{"formula": "As4CdCs2P2Zn7", "sg": "#42", "xc": "r²SCAN", "formation enthalpy [eV atom⁻¹]": -0.39}
{"formula": "AsRhSr", "sg": "#194", "xc": "DFT-LDA", "remark": "doubtful: it includes the strain energy of another functional's geometry", "formation enthalpy [eV atom⁻¹]": -0.80}
{"formula": "As4In5P", "sg": "#44", "xc": "WC", "remark": "doubtful: it includes the strain energy of another functional's geometry", "formation enthalpy [eV atom⁻¹]": -0.21}
{"formula": "Se4SnZr", "sg": "#11", "case": "two-dimensional (2D) nanosheet, 1-layer-thick film", "xc": "PET-OMAD-S+D3(BJ) (machine-learned potential)", "formation enthalpy [eV atom⁻¹]": -0.65}
{"formula": "Cs3F2Cl", "sg": "P-3m1", "xc": "r²SCAN", "formation enthalpy [eV atom⁻¹]": -2.63}
{"formula": "CaTiF6", "sg": "C2/m", "xc": "r2SCAN+rVV10", "formation enthalpy [eV atom⁻¹]": -3.93}
{"formula": "Cs2TaI6", "sg": "Fm-3m", "xc": "GGA-PBEsol", "formation enthalpy [eV atom⁻¹]": -1.17}
{"formula": "Hf2Rh", "sg": "Fd-3m", "xc": "r2SCAN+SOC", "remark": "doubtful: it includes the strain energy of another functional's geometry", "formation enthalpy [eV atom⁻¹]": -0.64, "measured": "formation enthalpy -201 kJ/mol (give or take 0.016)"}
{"formula": "FeBi2", "sg": "I4/mcm", "xc": "r²SCAN", "remark": "doubtful: it includes the strain energy of another functional's geometry", "formation enthalpy [eV atom⁻¹]": 0.38}
{"formula": "Li2HfBr6", "sg": "P-31m", "xc": "rev-vdW-DF2", "formation enthalpy [eV atom⁻¹]": -1.75}
{"formula": "AlMoRh2", "sg": "#123", "xc": "vdW-DF-cx", "remark": "doubtful: it includes the strain energy of another functional's geometry", "formation enthalpy [eV atom⁻¹]": -0.61}
{"formula": "HgKS", "sg": "#12", "xc": "PET-OMAD-S (machine-learned potential)", "formation enthalpy [eV atom⁻¹]": -0.69}
{"formula": "AuNi2Sb2Sn2", "sg": "#166", "xc": "OFR2", "remark": "doubtful: it includes the strain energy of another functional's geometry", "formation enthalpy [eV atom⁻¹]": -0.17}
{"formula": "Ag2Cu3Zn", "sg": "#65", "xc": "GGA-PBEsol", "formation enthalpy [eV atom⁻¹]": 0.03}
{"formula": "Ag5Cu3", "sg": "#12", "xc": "GGA-PBEsol", "formation enthalpy [eV atom⁻¹]": 0.06}
{"formula": "CoNiSi", "sg": "Pnma", "xc": "r2SCAN-L", "remark": "doubtful: it includes the strain energy of another functional's geometry", "formation enthalpy [eV atom⁻¹]": -0.38}
{"formula": "CuPdV3", "sg": "#107", "xc": "r2SCAN+SOC", "formation enthalpy [eV atom⁻¹]": -0.12}
{"formula": "CrV", "sg": "#74", "xc": "vdW-DF-cx", "remark": "doubtful: it includes the strain energy of another functional's geometry", "formation enthalpy [eV atom⁻¹]": -0.08}
{"formula": "Al5InRb4", "sg": "#44", "xc": "MACE-MPA-0 (machine-learned potential)", "formation enthalpy [eV atom⁻¹]": 0.07}
{"formula": "TaW6", "sg": "#148", "xc": "OFR2", "remark": "doubtful: it includes the strain energy of another functional's geometry", "formation enthalpy [eV atom⁻¹]": -0.05}
{"formula": "Ge2O8ScTa", "sg": "#119", "xc": "vdW-DF2", "formation enthalpy [eV atom⁻¹]": -2.56}
{"formula": "TaNiAl2", "sg": "P4/mmm", "xc": "r2SCAN+rVV10", "formation enthalpy [eV atom⁻¹]": -0.49}
{"formula": "TiTe4", "sg": "P4/mcc", "xc": "rev-vdW-DF2", "formation enthalpy [eV atom⁻¹]": -0.42}
{"formula": "AlTi2", "sg": "#62", "xc": "MS-B86bl", "remark": "doubtful: it includes the strain energy of another functional's geometry", "formation enthalpy [eV atom⁻¹]": -0.30}